Simulation summary

r²SCAN+rVV10 run on HoPSe4 (space group P-1, #2) (remark: 4f levels left out) finished: theoretical Eg = 1.44 eV
DFT-r2SCAN run on CuV2O4 (space group Fd-3m) finished: theoretical Eg = 0.00 eV
DFT-HSE06 run on Rh2BiSb (space group P21/m, #11) finished: theoretical Eg = 0.00 eV
DFT-HSE06 run on La2NdCuAl2O9 (space group Imma, #74) (remark: 4f levels left out) finished: theoretical Eg = 2.18 eV
DFT-HSE06 run on tin diselenide (space group P63mc, #186) finished: theoretical Eg = 0.78 eV [experiment: SnSe2 (P-3m1): band gap = 1.31 eV (indirect absorption edge at 5-300 K)]
DFT-HSE06 run on ZnBeO2 (space group Pna21, #33) finished: theoretical Eg = 4.76 eV
r²SCANh run on Sr16UW7O40 (space group P1, #1) finished: theoretical Eg = 3.66 eV
DFT-r2SCAN run on Ba3(PO4)2 (space group R-3m) finished: theoretical Eg = 5.94 eV
DD-r²SCANH with spin-orbit coupling run on Cu3Cd2Zn2Al3Te8Se2 (space group C2, #5) finished: theoretical Eg = 1.67 eV
DD-r²SCANH run on CaBeSi2C3 (space group P63/mmc, #194) finished: theoretical Eg = 1.29 eV
DFT-HSE06 run on Be3TaN3 (space group P63/mmc, #194) finished: theoretical Eg = 0.07 eV
DFT-HSE06 run on ThAuH (space group Cmcm, #63) finished: theoretical Eg = 0.00 eV
DFT-r2SCAN run on Ni6Cd2TlSn2 (space group P-3m1, #164) finished: theoretical Eg = 0.00 eV
DFT-HSE06 run on Ba2InSbO6 (space group Fm-3m) finished: theoretical Eg = 2.59 eV
DFT-HSE06 run on Na2MgAl2SiO4(PO4)2 (space group I41/acd, #142) finished: theoretical Eg = 7.30 eV
DFT-HSE06 run on TaNbS4 (space group Pm) finished: theoretical Eg = 0.61 eV
DFT-HSE06 run on ZnAl3GeN5 (space group Cm, #8) finished: theoretical Eg = 4.32 eV
DFT-HSE06 run on HfZrO4 (space group P-1) finished: theoretical Eg = 5.38 eV
r²SCAN+rVV10 run on alpha-scandium oxyhydroxide (space group Pnma, #62) finished: theoretical Eg = 5.22 eV
DFT-HSE06 run on ordered Ge0.5Si0.5O2 (space group C2/c, #15) finished: theoretical Eg = 6.18 eV
DFT-HSE06 run on Ca3PN (space group Pnma) finished: theoretical Eg = 2.09 eV
DFT-r2SCAN run on CrSi11O25 (space group P2, #3) finished: theoretical Eg = 1.46 eV
DFT-HSE06 run on sodium germanate (space group Cmc21, #36) finished: theoretical Eg = 4.91 eV
DFT-r2SCAN run on Nb7Ge2C6 (space group R-3m) finished: theoretical Eg = 0.00 eV
HSE06+D3 run on RbKLiAlAs2 (space group C2/m, #12) finished: theoretical Eg = 2.53 eV
DFT-r2SCAN run on NaPt4Si3 (space group P4/mmm, #123) finished: theoretical Eg = 0.00 eV
DFT-HSE06 run on Ag2HfTeO6 (space group P-31c) finished: theoretical Eg = 1.84 eV
DFT-r2SCAN run on Sc15VRu8OsPt7 (space group Cm, #8) finished: theoretical Eg = 0.00 eV
HSE06+D3 run on tin monosulfide (space group Pnma, #62) finished: theoretical Eg = 0.93 eV [experiment: band gap = 1.1 eV (herzenbergite, indirect)]
DFT-HSE06 run on KBaNiUO6 (space group P4/nmm, #129) finished: theoretical Eg = 1.79 eV
DFT-r2SCAN run on LiYO2 (space group R-3m, #166) finished: theoretical Eg = 3.90 eV
DFT-HSE06 run on Ag2GeTe3 (space group Cc, #9) finished: theoretical Eg = 1.28 eV [experiment: Ag2GeTe3 (phase not stated): band gap = 0.25 eV (thermal gap, transport)]